L12 AlNi3 / PBEsol / ρ: 7.737 g/cc / mean distance to the closest neighbouring atom: 2.488 Å / cell length a: 3.519 Å / average Ni-site bond length (12 nearest neighbors): 2.488 Å; vs experimental value: density = 7.5 g/cm³, a = 3.572 Å (AuCu3 I type (L1_2))
Ag5SbO4S in P4/nmm, tetragonal / r2SCAN / ρ: 6.734 g/cc / mean distance to the closest neighbouring atom: 2.159 Å / cell length a: 7.212 Å / c-axis lattice parameter: 7.180 Å / average S-site bond length (4 nearest neighbors): 2.447 Å
Al2PtTi in P4/mmm, tetragonal / r2SCAN / ρ: 8.101 g/cc / mean distance to the closest neighbouring atom: 2.690 Å / cell length a: 2.908 Å / c-axis lattice parameter: 7.198 Å / average Pt-site bond length (8 nearest neighbors): 2.645 Å
MnSTe in F-43m, cubic / r2SCAN / ρ: 6.147 g/cc / mean distance to the closest neighbouring atom: 2.355 Å / cell length a: 9.752 Å / average Mn-site bond length (3 nearest neighbors): 2.176 Å
C3Si in Imm2, orthorhombic / PBEsol / ρ: 2.924 g/cc / mean distance to the closest neighbouring atom: 1.568 Å / cell length a: 2.713 Å / unit-cell parameter b: 10.99 Å / c-axis lattice parameter: 4.885 Å / average C-site bond length (4 nearest neighbors): 1.731 Å
Al6W2Nb in C222, orthorhombic / r2SCAN / ρ: 7.338 g/cc / mean distance to the closest neighbouring atom: 2.642 Å / cell length a: 4.887 Å / unit-cell parameter b: 8.459 Å / c-axis lattice parameter: 6.815 Å / average Nb-site bond length (10 nearest neighbors): 2.779 Å
PbZnTeO6 in P312, trigonal / r2SCAN / ρ: 7.646 g/cc / mean distance to the closest neighbouring atom: 1.977 Å / cell length a: 5.195 Å / c-axis lattice parameter: 4.611 Å / average Zn-site bond length (6 nearest neighbors): 2.057 Å
Hf3C2 in P-3m1, trigonal / r2SCAN / ρ: 12.50 g/cc / mean distance to the closest neighbouring atom: 2.256 Å / cell length a: 3.293 Å / c-axis lattice parameter: 7.914 Å / average Hf-site bond length (first coordination sphere): 2.290 Å
Al4N3Sb in P-4m2, tetragonal / r2SCAN / ρ: 3.954 g/cc / mean distance to the closest neighbouring atom: 2.041 Å / cell length a: 3.106 Å / c-axis lattice parameter: 11.83 Å / average N-site bond length (4 nearest neighbors): 1.894 Å
C8H6ClN in P-1, triclinic / HSE06+D3 / ρ: 1.361 g/cc / mean distance to the closest neighbouring atom: 1.191 Å / cell length a: 7.348 Å / unit-cell parameter b: 7.519 Å / c-axis lattice parameter: 8.129 Å / average Cl-site bond length (first coordination sphere): 1.710 Å
Al5InNAs5 in P3m1, trigonal / r2SCAN / ρ: 4.094 g/cc / mean distance to the closest neighbouring atom: 2.372 Å / cell length a: 3.918 Å / c-axis lattice parameter: 19.47 Å / average N-site bond length (4 nearest neighbors): 2.270 Å
ordered Hf0.5Zr0.5Si in P4/mmm, tetragonal / r2SCAN / ρ: 6.984 g/cc / mean distance to the closest neighbouring atom: 2.685 Å / cell length a: 3.798 Å / c-axis lattice parameter: 5.370 Å / average Si-site bond length (6 nearest neighbors): 2.686 Å
Hg2Eu in P6/mmm, hexagonal / PBEsol / ρ: 12.31 g/cc / mean distance to the closest neighbouring atom: 3.031 Å / cell length a: 4.968 Å / c-axis lattice parameter: 3.490 Å / average Hg-site bond length (3 nearest neighbors): 2.868 Å; vs experimental value: a = 4.97, c = 3.705 Å (diffraction)
Ag3Ti in I4/mmm, tetragonal / r2SCAN / ρ: 9.059 g/cc / mean distance to the closest neighbouring atom: 2.867 Å / cell length a: 4.148 Å / c-axis lattice parameter: 7.917 Å / average Ag-site bond length (12 nearest neighbors): 2.889 Å
Cu3AsS3Se in Aem2, orthorhombic / r2SCAN / ρ: 4.844 g/cc / mean distance to the closest neighbouring atom: 2.278 Å / cell length a: 7.575 Å / unit-cell parameter b: 7.505 Å / c-axis lattice parameter: 10.63 Å
GaCdMn4C2 in P-6m2, hexagonal / r2SCAN / ρ: 7.306 g/cc / mean distance to the closest neighbouring atom: 2.186 Å / cell length a: 2.929 Å / c-axis lattice parameter: 13.03 Å / average Cd-site bond length (12 nearest neighbors): 2.918 Å